Computed values

With EAM (force field), we obtain for cubic TaWNiAl (F-43m) a longitudinal wave velocity of the polycrystalline aggregate of 3.977 km/s, an aggregate shear-wave velocity VS of 1.628 km/s and a θD^el of 218.0 K.
With r2SCAN, we obtain for orthorhombic PtFeCo6 (Cmmm) a longitudinal wave velocity of the polycrystalline aggregate of 5.402 km/s, an aggregate shear-wave velocity VS of 2.745 km/s and a θD^el of 403.8 K.
Calculations on MoMnNi2 (I4/mmm) with r2SCAN (remark: doubtful) yield a longitudinal wave velocity of the polycrystalline aggregate of 5.875 km/s, an aggregate shear-wave velocity VS of 3.211 km/s and a θD^el of 463.3 K.
Calculations on orthorhombic V2Pd3Pt3 (Fmmm) with HSE06 yield a longitudinal wave velocity of the polycrystalline aggregate of 4.872 km/s, an aggregate shear-wave velocity VS of 2.628 km/s and a θD^el of 355.7 K.
Calculations on TiVCu (Cmmm) (on the lattice of HfTiCu) with r2SCAN (remark: doubtful) yield a longitudinal wave velocity of the polycrystalline aggregate of 3.999 km/s, an aggregate shear-wave velocity VS of 2.222 km/s and a θD^el of 286.9 K.
With MACE-MPA-0 (machine-learned potential), we obtain for cubic CrCu3Te4 (P-43m) a longitudinal wave velocity of the polycrystalline aggregate of 2.722 km/s, an aggregate shear-wave velocity VS of 1.555 km/s and a θD^el of 171.7 K.
Calculations on HfRuFeGe (F-43m) with MACE-MPA-0 (machine-learned potential) yield a longitudinal wave velocity of the polycrystalline aggregate of 5.392 km/s, an aggregate shear-wave velocity VS of 2.823 km/s and a θD^el of 386.4 K.
With PET-OMat-S (machine-learned potential), we obtain for ScPd2 (Fd-3m) a longitudinal wave velocity of the polycrystalline aggregate of 4.964 km/s, an aggregate shear-wave velocity VS of 2.473 km/s and a θD^el of 317.9 K.
With PET-MAD-S 1.6 (machine-learned potential), we obtain for cubic RbVN2 (Fd-3m) a longitudinal wave velocity of the polycrystalline aggregate of 6.583 km/s, an aggregate shear-wave velocity VS of 3.244 km/s and a θD^el of 418.0 K.
With PET-OMat-S (machine-learned potential), we obtain for cubic Ti3Sn (Pm-3m) (in the Sc3Sn lattice) a longitudinal wave velocity of the polycrystalline aggregate of 3.162 km/s, an aggregate shear-wave velocity VS of 1.909 km/s and a θD^el of 220.9 K.
Calculations on CrMn2Fe (Fm-3m) with PBEsol (remark: doubtful: the cell is unstable against strain in DFT) yield a longitudinal wave velocity of the polycrystalline aggregate of 6.704 km/s, an aggregate shear-wave velocity VS of 3.608 km/s and a θD^el of 542.3 K.
Calculations on L12 Pd3Sn (Pm-3m) with BEEF-vdW yield a longitudinal wave velocity of the polycrystalline aggregate of 4.344 km/s, an aggregate shear-wave velocity VS of 2.211 km/s and a θD^el of 287.5 K.
Calculations on AlB2-type MnB2 with PBEsol (remark: not the ground state) yield a longitudinal wave velocity of the polycrystalline aggregate of 9.631 km/s, an aggregate shear-wave velocity VS of 5.696 km/s and a θD^el of 967.2 K. In the lab, MnB2 (P6/mmm) shows a Debye temperature of 630 K (calorimetric, low temperature, acoustic modes only convention, low-temperature heat capacity).
With PET-OMat-S (machine-learned potential), we obtain for cubic TiMo2Mn (F-43m) a longitudinal wave velocity of the polycrystalline aggregate of 6.060 km/s, an aggregate shear-wave velocity VS of 3.010 km/s and a θD^el of 412.7 K.
Calculations on TiCo5 (F-43m) with PET-OMat-S (machine-learned potential) yield a longitudinal wave velocity of the polycrystalline aggregate of 5.755 km/s, an aggregate shear-wave velocity VS of 2.997 km/s and a θD^el of 436.6 K.
Calculations on cubic Cr6PdGa (Pm-3) with PET-OMat-S (machine-learned potential) yield a longitudinal wave velocity of the polycrystalline aggregate of 6.296 km/s, an aggregate shear-wave velocity VS of 3.163 km/s and a θD^el of 457.0 K.
With PET-OMat-S (machine-learned potential), we obtain for cubic GdAu2Mg (Fm-3m) a longitudinal wave velocity of the polycrystalline aggregate of 2.818 km/s, an aggregate shear-wave velocity VS of 0.960 km/s and a θD^el of 117.1 K.
Calculations on cubic ordered Ti0.5Zr0.5Al2 (F-43m) with PET-OMAD-S (machine-learned potential) yield a longitudinal wave velocity of the polycrystalline aggregate of 7.245 km/s, an aggregate shear-wave velocity VS of 4.496 km/s and a θD^el of 579.2 K.
Calculations on B1 InN with PBEsol yield a longitudinal wave velocity of the polycrystalline aggregate of 6.138 km/s, an aggregate shear-wave velocity VS of 3.514 km/s and a θD^el of 500.9 K. In experiments on InN (wurtzite, P63mc), the Debye temperature is 660 K (calorimetric, calorimetry).
Calculations on cubic PtCo3Al4 (Im-3m) with MACE-MPA-0 (machine-learned potential) yield a longitudinal wave velocity of the polycrystalline aggregate of 6.157 km/s, an aggregate shear-wave velocity VS of 3.264 km/s and a θD^el of 469.0 K.
With optB88-vdW, we obtain for rhombohedral ordered LuTe0.5S0.5 (R3m) a longitudinal wave velocity of the polycrystalline aggregate of 4.014 km/s, an aggregate shear-wave velocity VS of 2.286 km/s and a θD^el of 265.3 K.
Calculations on tetragonal YCrNi6 (P4/mmm) with PBEsol yield a longitudinal wave velocity of the polycrystalline aggregate of 5.715 km/s, an aggregate shear-wave velocity VS of 3.037 km/s and a θD^el of 440.1 K.
With PBEsol, we obtain for monoclinic CrTa4NbC6 (P2/m) a longitudinal wave velocity of the polycrystalline aggregate of 6.980 km/s, an aggregate shear-wave velocity VS of 4.154 km/s and a θD^el of 623.0 K.
With PET-MAD-S 1.6 (machine-learned potential), we obtain for cubic Sr2Au6Pb (Fm-3m) a longitudinal wave velocity of the polycrystalline aggregate of 2.566 km/s, an aggregate shear-wave velocity VS of 0.994 km/s and a θD^el of 114.7 K.
With PBEsol, we obtain for cubic ordered Mg0.25Hg0.75Te (P-43m) a longitudinal wave velocity of the polycrystalline aggregate of 2.887 km/s, an aggregate shear-wave velocity VS of 1.369 km/s and a θD^el of 141.3 K.
Calculations on AlB2-type CrB2 (P6/mmm) with PBEsol yield a longitudinal wave velocity of the polycrystalline aggregate of 9.191 km/s, an aggregate shear-wave velocity VS of 5.160 km/s and a θD^el of 879.1 K. Experimentally, it has a Debye temperature of 690 K (calorimetric, corrected for antiferromagnetic magnon contribution, low-temperature heat capacity).
With PET-OMat-S (machine-learned potential), we obtain for cubic BaMoSe3 (Pm-3m) a longitudinal wave velocity of the polycrystalline aggregate of 3.891 km/s, an aggregate shear-wave velocity VS of 1.824 km/s and a θD^el of 206.4 K.
With PBEsol, we obtain for cubic Y3SiN (Pm-3m) a longitudinal wave velocity of the polycrystalline aggregate of 6.167 km/s, an aggregate shear-wave velocity VS of 3.664 km/s and a θD^el of 444.5 K.
With SevenNet-l3i5 (machine-learned potential), we obtain for cubic ordered Hf0.5Ti0.5Br3 (Fm-3m) (remark: not the ground state) a longitudinal wave velocity of the polycrystalline aggregate of 3.811 km/s, an aggregate shear-wave velocity VS of 2.069 km/s and a θD^el of 207.7 K.
With r2SCAN, we obtain for orthorhombic InAl5NAs5 (Pmm2) a longitudinal wave velocity of the polycrystalline aggregate of 5.906 km/s, an aggregate shear-wave velocity VS of 3.328 km/s and a θD^el of 398.4 K.
With EAM (force field), we obtain for fcc Pd a longitudinal wave velocity of the polycrystalline aggregate of 4.659 km/s, an aggregate shear-wave velocity VS of 2.028 km/s and a θD^el of 278.2 K. Experiment gives it a longitudinal speed of sound of 4540 m/s, or 4.54 km/s (fcc, 293 K), a transverse speed of sound of 1900 m/s (fcc) and a Debye temperature of 274 K (bulk value).
Calculations on C15 RbBi2 with MACE-MPA-0 (machine-learned potential) yield a longitudinal wave velocity of the polycrystalline aggregate of 2.380 km/s, an aggregate shear-wave velocity VS of 1.121 km/s and a θD^el of 111.6 K. As measured, it has a Debye temperature of 127 K (single crystal, calorimetric, low-temperature specific heat).